First-principles data

At the r2SCAN meta-GGA level, rhombohedral Ag$_2$SrSnCl$_6$ in R3 shows a lattice parameter a of 7.150 Å, a unit-cell edge length c of 18.77 Å, a mass density of 3.805 g/cc, a ⟨d$_{NN}$⟩ of 2.716 Å and a mean bond length at the Ag site for 6-fold coordination of 2.783 Å. According to r2SCAN meta-GGA, trigonal Sc$_3$HfAl$_2$C$_2$ in P3m1 has a formation energy from the elements of -0.63 eV/atom. According to DFT (PBEsol), tetragonal Ti$_2$WSi$_2$ in P4/mbm has a theoretical band gap of 0.00 eV. At the r²SCAN+rVV10+SOC level, CsAg2RhF6 in R-3 (-0.8% uniaxial strain along [11-20]) shows a cell volume per atom of 17.1 Å³ per atom. According to r2SCAN meta-GGA, Mg4CdZnSe6 in P2/m has an average electron effective mass of 0.26 m_e. According to r2SCAN meta-GGA, monoclinic Sr$_2$P$_2$O$_7$ in C2/m (+3.38% shear deformation between [001] and [010]) has a ⟨d$_{NN}$⟩ of 1.698 Å, a shortest bond length from P to its first coordination sphere of 1.517 Å and a longest P bond length in the first coordination shell of 1.607 Å. At the DFT (PBEsol) level, rhombohedral InGaO$_3$ in R3c (+0.75% biaxial strain parallel to (0001)) shows a theoretical smallest direct gap of 1.700 eV. In experiments on unstrained InGaO3 (β-Ga2O3 type, C2/m), the band gap is 3.3 eV (approximate). According to PBE0, cubic Ba$_2$CrSbO$_6$ in Fm$\bar{3}$m has a cell volume per atom of 13.0 Å³ per atom. At the DFT (PBEsol) level, anatase TiO$_2$ in I4$_1$/amd shows a cell volume per atom of 11.3 Å³ per atom. In experiments on TiO2 (I41/amd), the volume is 12.01 Å³/atom (diffraction). At the r²SCAN+D3(BJ)-ATM level, tetragonal LaSc$_2$Zn in P4/mmm shows a formation energy from the elements of -0.16 eV/atom. According to HSE06 hybrid DFT, Cs2H2FBr3 in Fmm2 has a formation energy from the elements of -1.49 eV/atom. According to r²SCAN+SOC, tetragonal MnOsSi$_4$ in P4/mmm has an electronic density of states near the Fermi level (within about 0.2 eV) of 0.367 states/eV per atom. According to r²SCAN+rVV10, monoclinic ScIn$_2$SbTe$_6$ in Pm (remark: doubtful) has a harmonic average of the effective mass of holes over crystal directions of 0.267 m_e. At the PET-OMAD-S (machine-learned potential) level, tetragonal BeHg$_3$Te$_4$ in I$\bar{4}$2m shows a compression modulus of 46 GPa. At the rev-vdW-DF2 level, InAl3AsSb3 in R3m shows a cell volume per atom of 29.9 Å³ per atom. According to DFT (PBEsol), tetragonal BaAgGa$_3$ in I4mm (+1.6% biaxial strain parallel to (001)) has a lowest optical-branch frequency at the BZ center (negative for an imaginary mode) of 62.36 cm⁻¹. At the DFT (PBEsol) level, tetragonal TiCu$_2$Sn in P4/mmm (in the TiCu$_2$Ge lattice) shows a ρ(300 K) of 17.3 μΩ·cm. At the AM05 level, L12 TiPd$_3$ shows a cell volume per atom of 14.4 Å³ per atom. In the lab, it shows a volume of 13.94 Å³/atom (diffraction). At the HSE06 hybrid DFT level, rhombohedral KLiTlSb in R3m shows a theoretical smallest direct gap of 1.334 eV. According to PET-OMAD-S (machine-learned potential), Sr2Mg2SiGe in P4mm (-2.25% uniaxial strain along [110]) has a cell volume per atom of 24.9 Å³ per atom. According to SG4, hexagonal Ca$_3$SeC$_3$ in P$\bar{6}$m2 has a cell volume per atom of 18.5 Å³ per atom. According to r2SCAN meta-GGA, Co2NiAl in P4/mmm (at 3 GPa) has a lattice parameter a of 3.413 Å, a unit-cell edge length c of 3.805 Å, a mass density of 7.624 g/cc, a ⟨d$_{NN}$⟩ of 2.413 Å, a shortest bond length from Ni to its first coordination sphere of 2.413 Å and a longest Ni bond length in the first coordination shell of 2.556 Å. According to DFT-LDA, tetragonal LiGaSe$_2$ in P$\bar{4}$m2 has a theoretical band gap of 1.14 eV. In experiments on LiGaSe2 (Pna21), the band gap is 3.57 eV. At the mBEEF level, rhombohedral CsRb$_2$LaI$_6$ in R3 shows a formation energy from the elements of -1.85 eV/atom.